SrCa2MgO4 (Cmmm) by r2SCAN meta-GGA → effective mass of electrons 0.61 m_e
Sr2VWO6 (Fm-3m) by r2SCAN meta-GGA (remark: not the ground state) → near-Fermi-level density of states (DOS, window half-width ≈ 0.2 eV) 0.287 states/eV per atom, spin polarization near EF 36.46 %, largest on-site spin moment 1.850 μ_B
Zr2N2S (I4/mmm) by r2SCAN meta-GGA (remark: without LO-TO splitting) → maximum zone-center phonon frequency (no LO-TO splitting) 626 cm⁻¹
anti-NiAs-type NbN by HISS → V/N 10.4 Å3/atom; vs experimental value: volume 10.55 Å³/atom (diffraction)
Zn2HgSe2Te (Cm) by DFT (PBEsol) → maximum phonon frequency at Γ (simulation cell) 209.1 cm⁻¹
RbCaSb (P4/nmm) by DFT (PBEsol) (remark: without LO-TO splitting) → maximum zone-center phonon frequency (no LO-TO splitting) 198 cm⁻¹
Ba4Pd2CuAuP4 (Imm2) by r2SCAN+SOC → V/N 24.4 Å3/atom
Ga2AlP3 (Cmc2_1) by DFT (PBEsol) → V/N 20.2 Å3/atom